{"compound": "MgNb2N4", "space_group": "I-42d", "method": "r2SCAN", "volume [Å³ per atom]": 12.3}
{"compound": "CsCaCl3F18", "space_group": "P3", "method": "r2SCAN", "volume [Å³ per atom]": 17.6}
{"compound": "manganese iridium germanide (MnIrGe)", "space_group": "No. 194", "method": "r2SCAN+rVV10", "volume [Å³ per atom]": 14.4}
{"compound": "calcium indium oxide (CaIn2O4)", "space_group": "No. 63", "system": "spin polarization neglected", "method": "r2SCAN", "volume [Å³ per atom]": 12.6}
{"compound": "copper titanium oxide (Cu2Ti2O5)", "space_group": "No. 2", "method": "r2SCAN", "volume [Å³ per atom]": 15.7}
{"compound": "kesterite Ag2ZnSiS4", "method": "r2SCAN+rVV10", "volume [Å³ per atom]": 20.5}
{"compound": "bismuth cobalt oxide (Bi2Co2O5)", "space_group": "No. 139", "method": "r2SCAN+U+rVV10", "volume [Å³ per atom]": 14.2}
{"compound": "normal spinel MgAl2O4", "observed": "volume = 9.45 Å³/atom (diffraction)", "method": "r2SCAN", "volume [Å³ per atom]": 9.4}
{"compound": "copper silicide (Cu5Si3)", "space_group": "No. 11", "method": "r2SCAN", "volume [Å³ per atom]": 13.2}
{"compound": "MgBeTe2", "space_group": "Pmn21", "method": "r2SCAN+rVV10", "volume [Å³ per atom]": 24.3}
{"compound": "lithium magnesium aluminum phosphide (Li3Mg3AlP4)", "space_group": "No. 216", "method": "r2SCANh", "volume [Å³ per atom]": 18.9}
{"compound": "intermetallic Mn2NiAl3", "space_group": "No. 164", "method": "r2SCAN", "volume [Å³ per atom]": 13.1}
{"compound": "Ba2NiAlN3", "space_group": "P-1", "method": "r2SCAN", "volume [Å³ per atom]": 19.1}
{"compound": "lanthanum boride (La3B2)", "space_group": "No. 6", "method": "r2SCAN", "volume [Å³ per atom]": 26.4}
{"compound": "copper magnesium oxide (Cu2MgO4)", "space_group": "No. 74", "method": "r2SCAN+U", "volume [Å³ per atom]": 9.9}
{"compound": "WP2Se7", "space_group": "P1", "method": "r2SCAN+rVV10", "volume [Å³ per atom]": 26.6}